Computed values

* manganese monogermanide (MnGe) (P2₁3), biaxial ε_∥ = -1%, (111) plane: HSE06 DOS within ~0.2 eV of E_F 0.364 states/eV per atom, spin polarization near the Fermi level -15.29 %, largest atomic spin magnetic moment 3.050 μ_B; vs lab value: MnGe (P213): ordered moment = 1.81 μB (for Mn, in a model of a helix of constant moment, at 1.8 K, by neutron diffraction, on a powder)
* ordered In₀.₈₇₅Ga₀.₁₂₅P₀.₆₂₅As₀.₃₇₅ (P3m1): PET-OMat-S+D3(BJ) (machine-learned potential) bulk modulus K 61 GPa
* ThBi (Pm-3m): PET-MAD-S 1.6 (machine-learned potential) cell volume per atom 31 Å³/atom
* HfTi2Ga4 (Immm): SG4 cell volume per atom 16 Å³/atom